First-principles data

TaMo3N4 in C2/m by DFT (PBEsol) -> density of states N(E) averaged over approximately E_F ± 0.2 eV 0.466 states/eV per atom
ScTiN2 in #123 by DFT (r2SCAN) -> density of states N(E) averaged over approximately E_F ± 0.2 eV 0.286 states/eV per atom, average band velocity magnitude at E_F 6.579 10⁵ m/s
fluorite-type cobalt disilicide in #225, external pressure of 3 GPa by SCAN -> density of states N(E) averaged over approximately E_F ± 0.2 eV 0.314 states/eV per atom, average band velocity magnitude at E_F 8.067 10⁵ m/s
Mo6PtAl in Pm-3, +3% uniaxial strain along [110] by r²SCAN+rVV10 -> density of states N(E) averaged over approximately E_F ± 0.2 eV 0.520 states/eV per atom
Re3Mn3In2C2 in P-4m2, -4.5% biaxial strain in the (001) plane by SCAN (remark: not the ground state) -> density of states N(E) averaged over approximately E_F ± 0.2 eV 0.639 states/eV per atom, DOS spin polarization near E_F -23.01 %, maximum atom-resolved spin moment 3.139 μB
AuBiSe2 in #156 by SCAN -> density of states N(E) averaged over approximately E_F ± 0.2 eV 0.236 states/eV per atom, average band velocity magnitude at E_F 4.038 10⁵ m/s
PtSeTe in #156, external pressure of 1 GPa by r²SCAN+rVV10 -> density of states N(E) averaged over approximately E_F ± 0.2 eV 0.293 states/eV per atom, average band velocity magnitude at E_F 5.114 10⁵ m/s
HfZrTi2N4 in #47, +2.4% (100) biaxial strain, out-of-plane dimension fixed by DFT (PBEsol) -> density of states N(E) averaged over approximately E_F ± 0.2 eV 0.427 states/eV per atom, energy relative to the unstrained structure 24.12 meV/atom, average in-plane stress (σ_xx + σ_yy)/2 (tensile > 0) 14.61 GPa
In3GaBi4 in #25 by DFT (PBEsol) -> density of states N(E) averaged over approximately E_F ± 0.2 eV 0.275 states/eV per atom
NaSmS2 in P4/mmm by DFT (PBE) -> density of states N(E) averaged over approximately E_F ± 0.2 eV 1.649 states/eV per atom, average band velocity magnitude at E_F 0.806 10⁵ m/s, DOS spin polarization near E_F 99.58 %, maximum atom-resolved spin moment 5.169 μB
Pd in Fm-3m by PW91 -> density of states N(E) averaged over approximately E_F ± 0.2 eV 2.244 states/eV per atom, average band velocity magnitude at E_F 2.709 10⁵ m/s, isotropic shear modulus μ (Hill approximation) 39.31 GPa, VRH-averaged elastic modulus E 109.3 GPa, stiffness matrix element C11 192.1 GPa, stiffness matrix element C12 154.3 GPa [expt.: shear modulus = 43 GPa (polycrystal, 298 K, coarse-grained, ultrasonic), Young's modulus = 112 GPa (fcc, 298 K), C11 = 227 GPa (cubic, single crystal, 298 K, adiabatic), C12 = 176 GPa (fcc, 298 K)]
Hf2GeSiTe2 in P-4m2, +2% biaxial strain in the (001) plane by DFT (PBEsol) (remark: doubtful) -> density of states N(E) averaged over approximately E_F ± 0.2 eV 0.236 states/eV per atom, energy relative to the unstrained structure 2.602 meV/atom, average in-plane stress (σ_xx + σ_yy)/2 (tensile > 0) -0.422 GPa
HfNbCN in #160 by DFT (PBE) -> density of states N(E) averaged over approximately E_F ± 0.2 eV 0.325 states/eV per atom, average band velocity magnitude at E_F 6.847 10⁵ m/s
Ta2NbVC3 in #160, external pressure of 5 GPa by DFT (PBEsol) -> density of states N(E) averaged over approximately E_F ± 0.2 eV 0.431 states/eV per atom
rutile WO2 in P42/mnm by WC -> density of states N(E) averaged over approximately E_F ± 0.2 eV 0.295 states/eV per atom
Mn2Ni4TlGa in #166 by vdW-DF-cx -> density of states N(E) averaged over approximately E_F ± 0.2 eV 0.640 states/eV per atom, DOS spin polarization near E_F -22.41 %, maximum atom-resolved spin moment 3.451 μB
LaMnSi2 in P4/mmm by LAK -> density of states N(E) averaged over approximately E_F ± 0.2 eV 0.659 states/eV per atom, average band velocity magnitude at E_F 2.804 10⁵ m/s
nickel cobalt sulfide in #12 by r²SCAN+rVV10 -> density of states N(E) averaged over approximately E_F ± 0.2 eV 0.477 states/eV per atom
Hf3VCN3 in #38, in the unit cell of Ti3VCN3 by DFT (PBEsol) -> density of states N(E) averaged over approximately E_F ± 0.2 eV 0.339 states/eV per atom
NiCuAl in #8, +1.2% uniaxial strain parallel to [001] by DFT (PBEsol) -> density of states N(E) averaged over approximately E_F ± 0.2 eV 0.508 states/eV per atom
Pt3Se4S2 in #146, +1% isotropic strain within the (0001) plane by DFT (PBE) (remark: doubtful) -> density of states N(E) averaged over approximately E_F ± 0.2 eV 0.177 states/eV per atom
PdIr in #166 by DFT (PBE) -> density of states N(E) averaged over approximately E_F ± 0.2 eV 1.289 states/eV per atom, average band velocity magnitude at E_F 3.883 10⁵ m/s
SrCaMn2Bi4 in #99, +2.4% axial strain along [100] at fixed cross-section by DFT (PBE) (remark: not the ground state; doubtful) -> density of states N(E) averaged over approximately E_F ± 0.2 eV 0.700 states/eV per atom
tetrataenite (NiFe) by LDA (VWN) -> density of states N(E) averaged over approximately E_F ± 0.2 eV 0.681 states/eV per atom, average band velocity magnitude at E_F 4.314 10⁵ m/s, DOS spin polarization near E_F -23.87 %, maximum atom-resolved spin moment 2.478 μB [expt.: NiFe (alloy, Fm-3m): ordered moment = 2.6 μB (for Fe, neutron diffuse scattering)]
PtAu2CdZn4 in R-3m by DFT (PBEsol) -> density of states N(E) averaged over approximately E_F ± 0.2 eV 0.265 states/eV per atom
Cu6InBi in #25, +3.6% isotropic strain within the (001) plane by SCAN -> density of states N(E) averaged over approximately E_F ± 0.2 eV 0.285 states/eV per atom
Bi2RuFeO6 in #146 by DFT (r2SCAN) -> density of states N(E) averaged over approximately E_F ± 0.2 eV 0.594 states/eV per atom, DOS spin polarization near E_F 2.38 %, maximum atom-resolved spin moment 3.924 μB
Hf2ZrNbN4 in #25 by DFT (r2SCAN) -> density of states N(E) averaged over approximately E_F ± 0.2 eV 0.317 states/eV per atom
RuSi2 in #225 by SCAN -> density of states N(E) averaged over approximately E_F ± 0.2 eV 0.725 states/eV per atom, average band velocity magnitude at E_F 5.850 10⁵ m/s
Sn3SiGe4 in #215 by PW91 -> density of states N(E) averaged over approximately E_F ± 0.2 eV 0.023 states/eV per atom
CsSc2P2 in I4/mmm by DFT (PBEsol) -> density of states N(E) averaged over approximately E_F ± 0.2 eV 0.647 states/eV per atom
CoNi2Pd in #65, in the unit cell of CoNi2Cu by DFT (PBE) -> density of states N(E) averaged over approximately E_F ± 0.2 eV 1.287 states/eV per atom, average band velocity magnitude at E_F 2.513 10⁵ m/s, DOS spin polarization near E_F -75.98 %, maximum atom-resolved spin moment 1.786 μB, orientationally averaged unscreened plasma frequency 6.275 eV, ρ_0λ averaged over transport directions 5.664 10⁻¹⁶ Ω m²